Sr3MgZnAs2Se2 (space group R3m) by HSE06 hybrid DFT => calculated band gap 1.81 eV
alpha-SnO by HSE06 hybrid DFT => calculated band gap 0.27 eV; vs observed: band gap = 0.7 eV
NaSnP (space group P3m1) by HSE06 hybrid DFT => calculated band gap 1.15 eV; vs observed: NaSnP (P63mc): band gap = 0.95 eV (powder, diffuse reflectance)
BaSr2BiBr3 (space group P4/mmm) by HSE06 hybrid DFT => calculated band gap 1.68 eV
MgHfO3 (space group R-3) by HSE06 hybrid DFT => calculated band gap 6.77 eV
SrAgAsO4 (space group Cmcm) by r2SCAN meta-GGA => calculated band gap 1.93 eV
RbAgIn2O4 (space group P-3m1) by an optimally tuned hybrid with spin-orbit coupling => calculated band gap 2.51 eV
Zn2Sn2SbP3 (space group C2) by HSE06 hybrid DFT => calculated band gap 1.06 eV
Cs15NaPd8I16Cl32 (space group Cm) by HSEsol => calculated band gap 1.94 eV
Cs3Li2MgPSeS (space group Pmn2_1) by HSE06 hybrid DFT => calculated band gap 2.44 eV
Rb8WMo8Sb6TeO48 (space group C2) by HSE06 hybrid DFT => calculated band gap 1.66 eV
RbAgZrSeS2 (space group Pnma) by DD-RSH-CAM with spin-orbit coupling => calculated band gap 1.63 eV
KGdO2 (space group R-3m) by HSE06 hybrid DFT => calculated band gap 5.30 eV
Au8RuSb7F48 (space group P-1) by HSE06 hybrid DFT => calculated band gap 1.37 eV
ErNi2Al (space group P6_3/mmc) by r2SCAN meta-GGA (remark: 4f levels left out) => calculated band gap 0.00 eV
ζ-V2O5 (space group C2/m) by HSE06 hybrid DFT => calculated band gap 3.00 eV; vs observed: V2O5 (layered bulk V2O5, Pmmn): optical gap = 2.35 eV (optical measurement from earlier literature)